Calculations on La2HfO5 in Pnma with HSE06 yield a computed E_g^dir of 5.63 eV, a crystal density of 6.82 g/cm3 and an energy above the lowest-energy combination of other phases of 25 meV per atom. With HSE06, we obtain for SrPtO3 in #62 a computed E_g^dir of 1.73 eV and a computed electronic band gap E_g with SOC included of 1.58 eV. Calculations on Ba8Mo8O31(O2) in P1 with HSE06 yield a computed E_g^dir of 4.94 eV and a computed electronic band gap E_g with SOC included of 4.86 eV. Calculations on K2PdSiTe4 in I4/mcm with HSE06 yield a computed E_g^dir of 1.78 eV and a computed electronic band gap E_g with SOC included of 1.39 eV. Calculations on Rb4ZnTe5 in #72 with r2SCAN+rVV10 yield a computed E_g^dir of 1.52 eV. Calculations on NaGe2SiP3 in #26 with HSE06 yield a computed E_g^dir of 2.14 eV and a computed electronic band gap E_g with SOC included of 2.10 eV. Calculations on Na2Zn7Sn2As8 in #137 with HSE06 yield a computed E_g^dir of 0.47 eV. Calculations on In2Ga8As9P in P1 with HSE06 yield a computed E_g^dir of 1.33 eV. Calculations on Sm3Hf(HO2)(SeO4)4(OH)4·3H2O in #1 with HSE06 (remark: 4f levels left out) yield a computed E_g^dir of 4.91 eV and a computed electronic band gap E_g with SOC included of 4.80 eV. With r2SCAN, we obtain for CsSc2Zr2N5 in Cmmm a computed E_g^dir of 1.25 eV. With HSE06, we obtain for CaAg2Sn2Cl8 in #34 a computed E_g^dir of 3.25 eV. With HSE06, we obtain for Sr2MgHgP2F2 in #115 a computed E_g^dir of 1.85 eV. Calculations on BiAlO3 in #87 with HSE06 yield a computed E_g^dir of 3.44 eV. Calculations on CsCu3Co4Mn2O12 in P-1 with r2SCAN+U yield a computed E_g^dir of 2.00 eV. With HSE06, we obtain for pyrochlore bismuth pyrostannate in #227 a computed E_g^dir of 4.22 eV, a computed electronic band gap E_g with SOC included of 3.37 eV, a crystal density of 8.56 g/cm3 and an energy above the lowest-energy combination of other phases of 30 meV per atom. Experimentally, Bi2Sn2O7 (phase not stated) has an optical gap of 2.75 eV (Tauc plot, hydrothermal powder, UV-vis diffuse reflectance). Calculations on FrLi3Al8Sb4Te8 in P1 with HSE06 yield a computed E_g^dir of 1.72 eV and a computed electronic band gap E_g with SOC included of 1.57 eV. With HSE06, we obtain for Gd2Si2O7 (gadolinium disilicate) in #14 a computed E_g^dir of 6.44 eV. With r2SCAN, we obtain for chalcopyrite-type CuPN2 a computed E_g^dir of 2.38 eV. With HSE06, we obtain for In2Se5 in #5 a computed E_g^dir of 2.01 eV and a computed electronic band gap E_g with SOC included of 1.83 eV. With HSE06, we obtain for KBaMn3As3 in #129 a computed E_g^dir of 1.25 eV. With HSE06, we obtain for dimorphite (tetraarsenic trisulfide) a computed E_g^dir of 2.71 eV and a computed electronic band gap E_g with SOC included of 2.70 eV. With r2SCAN, we obtain for ZnTiSiO5 in Cc a computed E_g^dir of 3.20 eV. With HSE06, we obtain for RbLiO in #64 a computed E_g^dir of 3.72 eV, a computed electronic band gap E_g with SOC included of 3.72 eV, a crystal density of 3.60 g/cm3 and an energy above the lowest-energy combination of other phases of -3 meV per atom. With HSE06, we obtain for KLiCdTe2 in #36 a computed E_g^dir of 2.25 eV. Calculations on Ba2Sc2(B2O5)(BO3)2 in #2 with PBE0 yield a computed E_g^dir of 7.07 eV, a crystal density of 4.10 g/cm3 and an energy above the lowest-energy combination of other phases of 5 meV per atom. With r2SCAN+rVV10, we obtain for ZnGaSbTe in Pmn21 a computed E_g^dir of 1.10 eV. With HSE06, we obtain for clinoenstatite-type magnesium metagermanate a computed E_g^dir of 4.73 eV. Measurements on MgGeO3 (Pbca) find an optical gap of 5.68 eV (polycrystal, 295 K, diffuse reflectance). Calculations on NiTiF8 in #59 with HSE06 yield a computed E_g^dir of 3.62 eV. Calculations on ilmenite-type cadmium metagermanate with HSE06 yield a computed E_g^dir of 3.54 eV, a computed electronic band gap E_g with SOC included of 3.37 eV, a crystal density of 6.85 g/cm3 and an energy above the lowest-energy combination of other phases of 24 meV per atom. In the lab, CdGeO3 (diopside type, C2/c) shows a density of 5.7 g/cm³ (direct density measurement). With HSE06, we obtain for CsRbGdLuO4 in P2/m a computed E_g^dir of 4.21 eV and a computed electronic band gap E_g with SOC included of 3.87 eV. With HSE06, we obtain for tetragonal scheelite thallium(I) perrhenate a computed E_g^dir of 4.69 eV, a computed electronic band gap E_g with SOC included of 4.53 eV, a crystal density of 6.45 g/cm3 and an energy above the lowest-energy combination of other phases of -198 meV per atom. When TlReO4 (phase not stated) is measured, the density is 6.89 g/cm³. Calculations on MgTiTeO6 in P42nm with PBE0 yield a computed E_g^dir of 4.47 eV, a computed electronic band gap E_g with SOC included of 4.47 eV and a crystal density of 5.10 g/cm3.